Calculated properties

As measured, unstrained ZnS (zincblende, F-43m) has a band gap of 3.7 eV (300 K). At the HSE06 hybrid DFT level, 15R-zinc(II) sulfide (+1.6% biaxial strain in the (0001) plane, other dimensions held) shows a computed band gap E_g of 3.31 eV.
According to r2SCAN meta-GGA, orthorhombic intermetallic NiRh2 [Immm, orthorhombic] has a computed band gap E_g of 0.00 eV.
At the PBEsol+DMFT level, cubic intermetallic RhCuAl2 [Fm-3m, cubic] shows a computed band gap E_g of 0.00 eV.
According to HSE06 hybrid DFT, monoclinic calcium gold phosphide (CaAu2P) [Cm, monoclinic] has a computed band gap E_g of 0.00 eV.
According to LAK, tetragonal Si7C [P-4m2, tetragonal] has a computed band gap E_g of 0.27 eV.
At the HISS level, orthorhombic HfTaCN [Pmma, orthorhombic] shows a computed band gap E_g of 0.00 eV.
In experiments on unstrained Li2O (Fm-3m), the band gap is 8.0 eV (single crystal). At the HSE06 hybrid DFT level, cubic lithia (Li2O) [Fm-3m, cubic] (-1.5% biaxial strain in the (110) plane) shows a computed band gap E_g of 6.65 eV.
At the HSE06 hybrid DFT level, HfTa2CN2 [Immm] shows a computed band gap E_g of 0.00 eV.
According to HSE06 hybrid DFT, tetragonal Hf4CN [I-4m2, tetragonal] has a computed band gap E_g of 0.00 eV.
At the r2SCAN meta-GGA level, rhombohedral cadmium scandium indium oxide (Cd2Sc3InO8) [R-3m, rhombohedral] (-3.6% biaxial strain in the (0001) plane, other dimensions held) shows a computed band gap E_g of 3.26 eV.
At the HSE06 hybrid DFT level, orthorhombic titanium niobium tungsten nitride (TiNbW2N4) [Pmm2, orthorhombic] shows a computed band gap E_g of 0.00 eV.
According to vdW-DF2, vacancy-ordered double perovskite Cs2RuBr6 has a computed band gap E_g of 0.00 eV.
According to GGA-PBEsol, rhombohedral strontium dithionate (SrS2O6) [R3, rhombohedral] has a computed band gap E_g of 5.57 eV.
At the HSE06+D3 level, monoclinic GaSCl [P2_1/m, monoclinic] (on the lattice of AlSCl) shows a computed band gap E_g of 4.07 eV.
According to WC, orthorhombic Hf3ZrTi2Au3Cu3 [Cmm2, orthorhombic] has a computed band gap E_g of 0.00 eV.
At the GFN1-xTB (tight binding) level, rhombohedral Ge2Si3C2 [R3m, rhombohedral] shows a computed band gap E_g of 0.00 eV.
At the HSE06 hybrid DFT level, orthorhombic intermetallic HfV2Al2In2 [Imm2, orthorhombic] shows a computed band gap E_g of 0.00 eV.
According to GGA-PBEsol, tetragonal ordered MgS0.8Te0.2 [I-4m2, tetragonal] (+0.75% biaxial strain in the (001) plane) has a computed band gap E_g of 1.67 eV.
According to HSE06 hybrid DFT, monoclinic Ge2BiGaTe5 [Cm, monoclinic] has a computed band gap E_g of 0.57 eV.
Experimentally, GaAl2N3 (alloy, P63mc) has a band gap of 4.87 eV (film, optical transmittance and reflectance). At the GGA-PBEsol level, orthorhombic gallium aluminum nitride (GaAl2N3) [Imm2, orthorhombic] (on the lattice of ScAl2N3) shows a computed band gap E_g of 2.56 eV.
At the r2SCAN+SOC level, rhombohedral lithium ruthenium fluoride (LiRuF6) [R-3, rhombohedral] shows a computed band gap E_g of 1.89 eV.
At the HSE06 hybrid DFT level, rhombohedral ordered CdS0.2Te0.8 [R3m, rhombohedral] (+1.6% uniaxial strain along [1-100]) shows a computed band gap E_g of 1.10 eV.
At the rMS-RPBEl level, rhombohedral Mg2SiGeSe6 [R3, rhombohedral] (remark: doubtful: the cell isn't fully relaxed) shows a computed band gap E_g of 0.56 eV.
At the HISS level, IrRhAl4 [C2/m] shows a computed band gap E_g of 0.00 eV.